First-principles data

SCAN gives ZrO2 (Pca21) a volume of 11.4 Å³ per atom. When it is measured, the volume is 11.28 Å³/atom (diffraction). r²SCAN+U gives monoclinic bismuth nickel molybdenum oxide Bi16Ni7MoO48 (C2/m) a volume of 12.8 Å³ per atom. r2SCAN meta-GGA gives Ce2PbC2 (C2/c) a volume of 21.9 Å³ per atom. r²SCAN+rVV10 predicts that orthorhombic Cu1 Pt1 S2 Sb1 (Cmc21) has a volume of 18.9 Å³ per atom. r2SCAN meta-GGA gives tetragonal intermetallic W2Al (I4/mmm) a volume of 15.6 Å³ per atom. r²SCAN+rVV10 gives Hg3In2Te6 (C2) a volume of 34.8 Å³ per atom. r²SCAN+rVV10 predicts that orthorhombic aluminum niobium bromide AlNbBr8 (Cmcm) has a volume of 31.6 Å³ per atom. r²SCAN+rVV10 predicts that rhombohedral dysprosium mercury selenide Dy4HgSe2 (R-3m) has a volume of 26.1 Å³ per atom. r²SCAN+rVV10 gives hexagonal strontium gold arsenide SrAuAs (P63/mmc) a volume of 24.3 Å³ per atom. r2SCAN meta-GGA predicts that cubic Ga4 Ge1 S4 (Pa-3) has a volume of 21.2 Å³ per atom. r²SCAN+rVV10 gives rhombohedral Cd1 Ga2 In2 P4 Se1 (R3m) a volume of 23.7 Å³ per atom. r2SCAN meta-GGA predicts that Zr2Fe (I4/mcm) has a volume of 19.0 Å³ per atom. When it is measured, the volume is 19.01 Å³/atom (diffraction). r2SCAN meta-GGA predicts that LaCo2Ge2 (I4/mmm) has a volume of 17.3 Å³ per atom. r2SCAN meta-GGA predicts that tetragonal calcium palladium gold silicide Ca2Pd3AuSi4 (P-4m2) has a volume of 17.7 Å³ per atom. r²SCAN+rVV10 predicts that tetragonal scandium silicide Sc3Si2 (P4/mbm) has a volume of 19.3 Å³ per atom. HSE06 hybrid DFT gives orthorhombic calcium magnesium telluride Ca3MgTe4 (Cmmm) a volume of 30.9 Å³ per atom.